First-principles data

According to RPBE, triclinic Al3 In5 O12 [P1] has a computed direct band gap of 1.990 eV.
According to GGA-PBE, tetragonal Se4 Sn1 Ti1 [I$\bar{4}$m2] has a lowest Γ-point phonon frequency excluding acoustic modes (imaginary reported as negative) of -73.04 1/cm.
According to PBE+D3(BJ), AgAu3O8 [Amm2] has a mass density of 8.457 g/cm^3, a mean nearest-neighbour (NN) spacing of 2.000 Å, a length of lattice vector a of 10.64 Å, a cell length b of 3.086 Å, a unit cell dimension c of 9.887 Å and an average distance from the Au site to its 4 nearest neighbors of 2.028 Å.
At the GGA-PBEsol level, orthorhombic Co3 Ga2 Mn3 N2 [Pmmm] (-3% (100) biaxial strain) shows a first-shell Co bond distance (max.) of 1.803 Å and a strain along the (100) plane normal of 1.836 %.
According to PET-OMat-S (machine-learned potential), orthorhombic Cr1 Mg2 O8 S1 [Amm2] has an average volume per atom of 12.1 Å³/atom.
At the Stillinger-Weber (force field) level, a sheet of Se1 Te1 W1 (uniaxial strain of +2.25% parallel to the shortest primitive vector, no Poisson relaxation) shows a lowest Γ-point phonon frequency excluding acoustic modes (imaginary reported as negative) of 130.2 1/cm.
At the DFT-LDA level, trigonal tin(IV) selenide (SnSe$_{2}$) [P$\bar{3}$m1] (in the unit cell of PtSe$_{2}$) shows a lowest Γ-point phonon frequency excluding acoustic modes (imaginary reported as negative) of 192.3 1/cm.
At the SevenNet-0+D3(BJ) (machine-learned potential) level, α-quartz silicon dioxide (+1.2% strain applied along the [0001] axis) shows an average volume per atom of 12.7 Å³/atom. As measured, unstrained SiO2 (P3221) has a volume of 13.03 Å³/atom (diffraction).
At the GGA-PBE level, CaCu2O2 [I41/amd] (+2% biaxial strain in the (001) plane) (remark: doubtful) shows a mean in-plane stress σ$_{∥}$ (positive = tensile) of 1.450 GPa.
At the GGA-PBEsol level, tetragonal Co1 La2 Nb1 S6 [P4/mmm] shows an average volume per atom of 19.4 Å³/atom.
At the GGA-PBE level, MgAg2In [Fm-3m] (-1.5% uniaxial strain along [111]) (remark: doubtful: the k-mesh, or the interpolation on it, may be too coarse) shows an average DOS within approximately ±0.2 eV of the Fermi level of 0.213 states/eV per atom and a Fermi-surface average of v$_{F}$ of 13.94 10⁵ m/s.
At the GGA-PBE level, orthorhombic ruthenium diphosphide (RuP$_{2}$) [Pnnm] (in the unit cell of RuAs$_{2}$) shows a computed bandgap of 0.49 eV. Experimentally, unstrained RuP2 (Pnnm) has an optical gap of 0.8 eV (single crystal, 298 K, contains 0.85 wt% Sn from flux, optical absorption edge).